Simulation summary

With PET-OMat-S (machine-learned potential), we obtain for Mn₄NiGa₅ (P4/mmm) a bulk modulus of 104 GPa.

With PET-OMat-S (machine-learned potential), we obtain for NaCrS2 (P-3m1) (on the lattice of NaRhS2) a bulk modulus of 61 GPa.

With GGA-PBEsol, we obtain for Cd₃SbCl₃ (Pm) a bulk modulus of 12 GPa.

With PET-OMat-S (machine-learned potential), we obtain for CoGe (P6/mmm) a bulk modulus of 158 GPa.

With PET-OMat-S (machine-learned potential), we obtain for CoFe8Pt3 (P2/m) a bulk modulus of 131 GPa.

Calculations on SrLaGa8 (C2/m) with MACE-MPA-0 (machine-learned potential) yield a bulk modulus of 48 GPa.

With GGA-PBEsol, we obtain for PdNi₂Zn (P4/mmm) a bulk modulus of 190 GPa.

As measured, ZnTe (F-43m) has a bulk modulus of 51 GPa. With PBE0-1/3, we obtain for ZnTe (R3m) a bulk modulus of 50 GPa.

With Stillinger-Weber (force field), we obtain for Hg6SSe2Te3 (Pmm2) a bulk modulus of 48 GPa.

Calculations on ordered Ga₀.₂Al₀.₈As (I4̄m2) with MACE-MPA-0 (machine-learned potential) yield a bulk modulus of 81 GPa.

With GGA-PBEsol, we obtain for W₂RuPd₂Si₄ (P3m1) (lattice parameters set to W₂RuNi₂Si₄ values) a bulk modulus of 292 GPa.

Calculations on ZnCoO2 (Pmmm) with GGA-PBEsol yield a bulk modulus of 198 GPa.